First-principles data

With DFT (PBEsol), we obtain for orthorhombic ordered Sn0.625Si0.375 in Amm2 (remark: without LO-TO splitting) a top zone-centre optical mode of 386 cm⁻¹.

Calculations on tetragonal PtCu2Ga in P4/mmm with hybrid DFT (HSE06) (remark: doubtful: differences from other cells or methods may come from unequal k-meshes, smearings or other settings; without LO-TO splitting) yield a top zone-centre optical mode of 215 cm⁻¹.

Experiment gives unstrained InSe (P63/mmc) a highest zone-centre phonon of 227 cm⁻¹ (micro-Raman at room temperature). With PET-OMAD-S+D3(BJ) (machine-learned potential), we obtain for β-InSe (-0.5% uniaxial strain parallel to [11-20]) (remark: without LO-TO splitting) a top zone-centre optical mode of 230 cm⁻¹.

Calculations on RbNa2As in R-3m with DFT (PBEsol) (remark: without LO-TO splitting) yield a top zone-centre optical mode of 189 cm⁻¹.

Calculations on orthorhombic Ta2NbSb in Ama2 with DFT (PBEsol) (remark: without LO-TO splitting) yield a top zone-centre optical mode of 250 cm⁻¹.

With DFT (PBEsol), we obtain for CaScAu2Ga2 in P-3m1 (on the lattice of SrScAu2Ga2) (remark: without LO-TO splitting) a top zone-centre optical mode of 211 cm⁻¹.

With DFT (r2SCAN), we obtain for cubic IrRhZnGa in F-43m (remark: without LO-TO splitting) a top zone-centre optical mode of 219 cm⁻¹.

Calculations on tetragonal Ba2SrZn in P4mm with DFT (PBEsol) (remark: without LO-TO splitting) yield a top zone-centre optical mode of 108 cm⁻¹.

With DFT (r2SCAN), we obtain for tetragonal CaAgSbO4 in I-4 (remark: without LO-TO splitting) a top zone-centre optical mode of 736 cm⁻¹.

With DFT (PBEsol), we obtain for L12 NbRu3 (remark: without LO-TO splitting) a top zone-centre optical mode of 211 cm⁻¹.

Calculations on trigonal Sr2CdP2 in P3m1 with DFT (PBEsol) (remark: without LO-TO splitting) yield a top zone-centre optical mode of 236 cm⁻¹.

With CHGNet 0.3.0+D3(BJ) (machine-learned potential), we obtain for Nb2O2IBr3 in P1 (+2% uniaxial strain along [010]) (remark: without LO-TO splitting) a top zone-centre optical mode of 425 cm⁻¹.

Calculations on monoclinic ScBiO3 in Cc (under biaxial strain of -3% in the (001) plane) with PET-OMAD-S (machine-learned potential) (remark: without LO-TO splitting) yield a top zone-centre optical mode of 665 cm⁻¹.

Calculations on tetragonal Sb4GaNAs4 in I-4 with DFT (PBEsol) (remark: without LO-TO splitting) yield a top zone-centre optical mode of 373 cm⁻¹.

Calculations on orthorhombic V2Rh3 in Immm (P = 8 GPa) with DFT (r2SCAN) (remark: without LO-TO splitting) yield a top zone-centre optical mode of 283 cm⁻¹.

With DFT (PBEsol), we obtain for Sc7GaN8 in P4/mmm (remark: without LO-TO splitting) a top zone-centre optical mode of 688 cm⁻¹.

Calculations on tetragonal Ti5Pt3 in P-4m2 with DFT (PBEsol) (remark: without LO-TO splitting) yield a top zone-centre optical mode of 349 cm⁻¹.

With DFT (r2SCAN), we obtain for cubic VFe4Pd in F-43m (remark: doubtful; without LO-TO splitting) a top zone-centre optical mode of 443 cm⁻¹.

With DFT (PBEsol), we obtain for Ta2NiAl3 in R-3m (remark: without LO-TO splitting) a top zone-centre optical mode of 554 cm⁻¹.

With DFT (PBEsol), we obtain for monoclinic RbK2InCl4 in P2/m (remark: without LO-TO splitting) a top zone-centre optical mode of 147 cm⁻¹.

Calculations on rhombohedral RaPdCl6 in R-3m with DFT (PBEsol) (remark: without LO-TO splitting) yield a top zone-centre optical mode of 318 cm⁻¹.

With DFT (PBEsol), we obtain for monoclinic Cu2HgIn2Se3S2 in Cm (remark: without LO-TO splitting) a top zone-centre optical mode of 312 cm⁻¹.

With DFT (PBEsol), we obtain for trigonal ordered ZnS0.25Se0.75 in P3m1 (under biaxial strain of -0.5% in the (0001) plane) (remark: without LO-TO splitting) a top zone-centre optical mode of 315 cm⁻¹.

Calculations on rhombohedral K3Ag3Sb2 in R-3m with PET-OMat-S+D3(BJ) (machine-learned potential) (remark: without LO-TO splitting) yield a top zone-centre optical mode of 200 cm⁻¹.